monoclinic ordered In0.5Al0.5P0.75As0.25 (#6), As-site Si, sublattice concentration 1/4 / DFT-r2SCAN / length of lattice vector a: 6.988 Å / cell length b: 4.027 Å / lattice constant c: 7.084 Å / mean dopant–neighbour distance over the 4 closest atoms: 2.483 Å / volume change per atom: -0.221 %
trigonal BeCu3O4 (#156) / DFT-PBEsol / length of lattice vector a: 2.908 Å / lattice constant c: 10.64 Å
monoclinic ordered CdS0.125Se0.875 (#6), Se-site As (site 6 of 7), 7.14% As doping / DFT (LDA) / length of lattice vector a: 10.14 Å / cell length b: 4.182 Å / lattice constant c: 10.11 Å / mean dopant–neighbour distance over the 4 closest atoms: 2.553 Å / volume change per atom: -0.211 %
tetragonal ordered Mg0.2Zn0.8O (#119) / DFT-r2SCAN / length of lattice vector a: 3.228 Å / lattice constant c: 22.74 Å
orthorhombic ordered WS0.5Se1.5 (#31), Se-site Sb (site 1 of 3), 16.7% Sb doping / PBE+D3(BJ) / length of lattice vector a: 3.210 Å / cell length b: 13.05 Å / lattice constant c: 5.658 Å / mean dopant–neighbour distance over the 3 closest atoms: 2.828 Å / volume change per atom: 2.402 %
trigonal ordered ZrS1.5Se0.5 (#156), S-site Sb (site 1 of 3), sublattice concentration 1/12 / PBE+D3(BJ) / length of lattice vector a: 3.651 Å / lattice constant c: 11.66 Å / mean dopant–neighbour distance over the 3 closest atoms: 2.923 Å / volume change per atom: 0.596 %
tetragonal PbTiO3, O-site H (next to 1 Ti), 8.33% H doping / DFT-PBEsol / length of lattice vector a: 3.924 Å / lattice constant c: 3.972 Å / mean distance between the dopant and the closest atom: 2.006 Å / volume change per atom: -2.833 %
SiGe (P-6m2) / DFT-r2SCAN / length of lattice vector a: 3.907 Å / lattice constant c: 6.451 Å / theoretical density: 3.923 g/cm3 / mean nearest-neighbour (NN) spacing: 2.380 Å / d_min (non-H atoms only): 2.364 Å
MgCdZnO3 (Cm), Ag substituting for Cd (site 1 of 2), 25% Ag / DFT-r2SCAN / length of lattice vector a: 12.29 Å / cell length b: 3.311 Å / lattice constant c: 8.049 Å / mean dopant–neighbour distance over the 4 closest atoms: 2.192 Å / volume change per atom: -1.097 %
tetragonal CaPbTi2O6 (#99) / DFT-PBEsol / length of lattice vector a: 3.844 Å
In4TeSe2S (P3m1) / PBE+D3(BJ) / length of lattice vector a: 4.071 Å / lattice constant c: 33.55 Å
beta-TaNO (P21/c) / DFT-PBE / length of lattice vector a: 5.008 Å / cell length b: 5.066 Å / lattice constant c: 5.226 Å / theoretical density: 10.72 g/cm3 / mean nearest-neighbour (NN) spacing: 2.036 Å / β (conventional cell): 99.70 deg; vs experiment: a = 4.967, b = 5.035, c = 5.183 Å (baddeleyite (monoclinic), 300 K, powder XRD, on the paper's own axes)
hexagonal ZnTe (#186), Te-site Br, sublattice concentration 1/18 / DFT-PBEsol / length of lattice vector a: 4.293 Å / lattice constant c: 6.998 Å / mean dopant–neighbour distance over the 4 closest atoms: 2.719 Å / volume change per atom: 0.641 %
tetragonal NbO2 (#88) / DFT-PBEsol / length of lattice vector a: 9.610 Å / lattice constant c: 5.991 Å
Si2Ge2H, atomically thin sheet / DFT-PBEsol / length of lattice vector a: 3.919 Å / cell length b: 6.765 Å / thickness between the outermost atoms: 13.52 Å
ordered Hf0.5Zr0.5S2, atomically thin sheet / DFT-PBEsol / length of lattice vector a: 3.613 Å / cell length b: 6.254 Å / thickness between the outermost atoms: 2.900 Å
monoclinic ordered Zr0.5Ti0.5Se1.5Te0.5 (#6) / PBE+D3(BJ) / length of lattice vector a: 6.148 Å / cell length b: 3.624 Å / lattice constant c: 6.349 Å
monoclinic Ni3Al4 (#12) / DFT-PBEsol / length of lattice vector a: 8.649 Å / cell length b: 3.272 Å / lattice constant c: 6.134 Å / theoretical density: 5.454 g/cm3 / mean nearest-neighbour (NN) spacing: 2.442 Å / β (conventional cell): 95.05 deg
TiTaGe2Si2 (C2) / DFT-r2SCAN / length of lattice vector a: 4.892 Å / cell length b: 8.505 Å / lattice constant c: 4.985 Å / β (conventional cell): 119.3 deg
InGa3Se2S2 (P3m1) / PBE+D3(BJ) / length of lattice vector a: 3.752 Å / lattice constant c: 15.79 Å
trigonal Ga3PAsSb (#156), Ga-site Zn (next to 1 As and 3 Sb), sublattice concentration 1/12 / DFT (LDA) / length of lattice vector a: 3.986 Å / lattice constant c: 9.971 Å / mean dopant–neighbour distance over the 4 closest atoms: 2.480 Å / volume change per atom: -0.967 %
tetragonal TiHfCN (#123), Ti-site vanadium, sublattice concentration 1/8 / DFT-PBE / length of lattice vector a: 3.128 Å / lattice constant c: 4.498 Å / mean dopant–neighbour distance over the 6 closest atoms: 2.221 Å / volume change per atom: -0.525 %
α-quartz GeO2 / DFT-PBEsol / length of lattice vector a: 4.988 Å / lattice constant c: 5.691 Å / theoretical density: 4.251 g/cm3; vs experiment: a = 4.989, c = 5.653 Å (298 K, diffraction), density 4.228 g/cm³ (α-quartz type, 298 K)
orthorhombic ordered YSc0.5In0.5N2 (#47), N-site Si (next to 2 In, 2 Sc and 2 Y), sublattice concentration 1/16 / DFT-PBE / length of lattice vector a: 3.426 Å / cell length b: 4.855 Å / lattice constant c: 6.910 Å / mean dopant–neighbour distance over the 6 closest atoms: 2.633 Å / volume change per atom: 5.664 %
trigonal CuZnO2 (#156), O-site P (next to 3 Cu and 1 Zn), sublattice concentration 1/18 / DFT-PBEsol / length of lattice vector a: 3.201 Å / lattice constant c: 5.323 Å / mean dopant–neighbour distance over the 4 closest atoms: 2.206 Å / volume change per atom: 2.509 %
Li2Si (R-3m) / DFT-PBEsol / length of lattice vector a: 4.304 Å / lattice constant c: 18.36 Å
hexagonal ordered Sn1.5Ge0.5C (#186), Sn-site Ga (next to 4 C), 5.56% Ga doping / DFT-r2SCAN / length of lattice vector a: 3.754 Å / lattice constant c: 19.16 Å / mean dopant–neighbour distance over the 4 closest atoms: 2.154 Å / volume change per atom: -1.777 %
WMoO6, Ta substituting for W in a sheet, 1 in 4 / DFT-PBEsol / length of lattice vector a: 3.737 Å / cell length b: 3.769 Å / thickness between the outermost atoms: 6.413 Å / mean dopant–neighbour distance over the 5 closest atoms: 1.932 Å / per-atom area change ΔA/A0: 0.784 %
tetragonal Sr2HfSnO6 (#87) / DFT-PBEsol / length of lattice vector a: 5.698 Å / lattice constant c: 8.221 Å / theoretical density: 7.073 g/cm3 / mean nearest-neighbour (NN) spacing: 2.164 Å / average distance from Sr to its 8 nearest neighbors: 2.724 Å
monoclinic Nb3AsP2 (#5) / DFT-PBE / length of lattice vector a: 4.793 Å / cell length b: 11.52 Å / lattice constant c: 7.555 Å / β (conventional cell): 108.0 deg
cubic KRbWCl6 (#216), W-site vanadium, sublattice concentration 1/4 / DFT-PBEsol / length of lattice vector a: 9.796 Å / mean dopant–neighbour distance over the 6 closest atoms: 2.357 Å / volume change per atom: 0.996 %
monoclinic SiO2 (#5) / DFT-r2SCAN / length of lattice vector a: 6.842 Å / cell length b: 7.628 Å / lattice constant c: 6.760 Å / β (conventional cell): 103.0 deg